r²SCAN+D3(BJ) predicts that monoclinic Al₂SeS in Cm, #8 has a volume of 24 Å³/atom.
r2SCAN gives tetragonal CdGeN₂ in I-42d, #122 a volume of 13 Å³/atom.
HSE06 gives Ge2N2O in Cmc21 (-2% uniaxial strain along [010]) a calculated smallest direct gap of 4.601 eV.
r2SCAN gives Cs4AuBr3 in Cmmm a formation energy of -1.7 eV/atom.
r²SCAN+D4 gives 2H-SiC in P63mc (+2.4% biaxial strain in the (11-20) plane) a volume of 11 Å³/atom. Experiment gives unstrained SiC (P63mc) a volume of 10.34 Å³/atom (diffraction).
MS1 gives tetragonal MgSc₂Hf in P4/mmm, #123 a formation energy of 0.0 eV/atom.
PBEsol predicts that trigonal Sn₂GeSi₅ in P3m1, #156 has an elastic constant C33 of 163.6 GPa, an elastic constant C44 of 35.29 GPa, a Poisson's ratio (Hill average) of 0.261, a Vickers hardness (empirical estimate) of 6.063 GPa, a longitudinal speed of sound in a polycrystal of 5.605 km/s and a transverse speed of sound in a polycrystal of 3.187 km/s.
DD-RSH-CAM predicts that tetragonal MgZnTe₂ in P-4m2, #115 (under biaxial strain of +0.5% in the (100) plane) has a calculated smallest direct gap of 2.707 eV.
SevenNet-l3i5 (machine-learned potential) gives rhombohedral Mg₂Zn₂S₃Te in R3m, #160 a shear modulus (Hill average) of 15.87 GPa, a Young's modulus (Hill average) of 43.12 GPa, an elastic constant C11 of 75.38 GPa, an elastic constant C12 of 38.42 GPa, an elastic constant C13 of 34.33 GPa and an elastic constant C33 of 93.67 GPa.
MS-PBEl gives cubic Rb₂ZnF₆ in Fm-3m, #225 (using the Rb₂HgF₆ cell parameters) (remark: doubtful: a missing or small moment may come from starting with too little spin, or none) a density of states within about 0.2 eV of the Fermi level of 1.183 states/eV per atom.
PBEsol0 gives trigonal Ti₂Sn₃S₄Se₆ in P3m1, #156 a calculated band gap of 1.0 eV.
r2SCAN predicts that tetragonal ScAgF₄ in P4/mmm, #123 has a calculated smallest direct gap of 3.221 eV.
HSEsol predicts that Al4AsSbBi2 in P2/m has a density of states within about 0.2 eV of the Fermi level of 0.367 states/eV per atom.
r2SCAN predicts that cubic ZrIrP in F-43m, #216 has a hole mass (harmonic mean over directions) of 0.284 m_e.
evGW0@PBEsol gives trigonal Hg₂Cd₄S₃Se₃ in P3m1, #156 (using the Hg₂Zn₄S₃Se₃ cell parameters) a calculated smallest direct gap of 0.903 eV.
r²SCAN+D3(BJ) gives HfPt3S8 in P-3m1 (+3% biaxial strain in the (0001) plane) (remark: without LO-TO splitting) a highest zone-center phonon frequency of 336 cm-1.